Simulation summary

compound; space group; system; functional; remark; volume [Å³/atom]; experiment
rhombohedral Mn2Co4SiSb; R-3m; -; PET-OMat-S (machine-learned potential); -; 12.4; -
cubic perovskite CaSnO3; Pm-3m; -; DFT-PBEsol; -; 13.5; volume 10.97 Å³/atom (diffraction)
trigonal Zn3In2S6; P3m1; -; rev-vdW-DF2; -; 21.7; volume 22.29 Å³/atom (diffraction)
tetragonal PbZnTe2; P-4m2; -; PET-OMat-S (machine-learned potential); -; 38.2; -
CdMnTi2O6; R-3; R-3 order with 0% unlike pairs; RPBE; not the ground state; 12.0; -
cubic Co4Mn3Al; Im-3m; -; DFT (r2SCAN); -; 11.4; -
Ba2NF; P-3m1; +1.5% biaxial strain in the (0001) plane; DFT-PBEsol; -; 22.3; -
trigonal Cd3Se2Te; P-3m1; -; DFT (r2SCAN); -; 24.7; -
monoclinic Zn2SeTe; C2/m; -; rev-vdW-DF2; -; 23.9; -
monoclinic Y3Sc2InN6; P2/m; -; DFT-PBEsol; -; 13.0; -
orthorhombic AlB7P8; Fmm2; -; GFN1-xTB (tight binding); -; 16.6; -
tetragonal MnFe5Ni6; P4/mmm; -2% isotropic strain within the (001) plane; DFT-PBEsol; -; 10.5; -
SnGe2SiO8; Cmm2; -; PET-MAD-S 1.6 (machine-learned potential); -; 9.6; -
rhombohedral Li2TaNbO6; R3; -; CHGNet 0.3.0+D3(BJ) (machine-learned potential); -; 11.1; -
trigonal ScInGaN3; P3m1; -; DFT-PBEsol; -; 11.1; -
hcp Sc; -; -; DFT (LDA); -; 22.5; volume 25.00 Å³/atom (diffraction)